First-principles data

According to DFT-HSE06, monoclinic BiInO₇Si₂ in C2 has a strong-absorption onset (α = 10 μm⁻¹) of 5.547 eV, a 589 nm reflectivity of 8.577 %, an optical constant n at 589 nm of 1.828, an imaginary refractive index (589 nm) of 0.000, an optical constant n at 193 nm of 2.246 and an imaginary refractive index (193 nm) of 0.470.
At the DFT-PBEsol level, trigonal MnO₆RaTe in P312 shows a conduction-band effective mass of 0.85 m_0.
Experiment gives unstrained CsPbBr3 (Pnma) a hole mass of 0.26 m_e (angle-resolved photoelectron spectroscopy). At the DFT-PBEsol level, alpha-cesium lead bromide (+1% uniaxial strain parallel to [110]) shows a hole effective mass (harmonic mean over directions) of 0.132 m_0, an energy difference ΔE with respect to the unstrained lattice of 0.164 meV per atom and a uniaxial stress σ (positive in tension) of 0.141 GPa.
According to optPBE-vdW, rhombohedral Cl₆CoRh in R3̄ has a magnetization M of 0.47 μB/atom.
According to PET-OMAD-S (machine-learned potential), orthorhombic GeNb₂Si₂TaTi₃ in Imm2 has a bulk modulus B0 of 164 GPa.
According to MS-PBEl, Au2CuSn4 in R-3m has an average DOS within approximately ±0.2 eV of the Fermi level of 0.398 states/eV per atom.
At the DFT-HSE06 level, trigonal BaEuIrZn₆ in P3m1 shows a cell volume per atom of 21.3 Å3/atom.
According to PBEsol+DMFT, Nb3VCrN5 in R3m has a largest screened d-shell local moment in the paramagnetic phase of 2.528 μ_B and a largest instantaneous d-shell magnetic moment of 2.832 μ_B.